Calculated properties

Within HSE06 hybrid DFT, L12 SnPt3 (Pm-3m) (ε_biax = +2% in the (001) plane) is found to have a volume of 16 Å³/atom. When unstrained SnPt3 (Pm-3m) is measured, the volume is 16.00 Å³/atom (diffraction).

Within PET-OMat-S (machine-learned potential), lutetium dititanate (C2/m) (-1.5% [001] uniaxial strain) is found to have a volume of 14 Å³/atom.